DFT results

orthorhombic NiSi (Pnma)
functional: r²SCAN
remark: metallic, and in good metals electrons carry most of the heat
electron thermal conductivity k_e at 300 K (WF law): 79 W/(m K)
Pugh's ductility index (B/G): 1.97
longitudinal sound velocity: 7.08 km/s
shear wave velocity: 3.90 km/s
average sound velocity: 4.34 km/s
θ_Debye: 566 K
minimum lattice thermal conductivity: 1.6 W/(m K)
experiment: Debye temperature = 497 K (single crystal, calorimetric, T^3 term of the low-temperature specific heat)

Ta2CSe2 (R-3m)
functional: r2SCAN+rVV10
average interband contribution to Im(ε) in the 800–2500 nm range: 26